DFT results

compound  symmetry  theory  mean atomic volume [A^3/atom]  measured
tetragonal Ba2CoSi2O7  -  r²SCAN+U  15.3  volume = 14.85 Å³/atom (293 K, diffraction)
La4Ti5Si4O22  C2/m  HSE06  12.1  -
AgBiO2  No. 11  r²SCAN+rVV10  17.4  -
DyAlCO  No. 186  r²SCAN+rVV10  13.3  -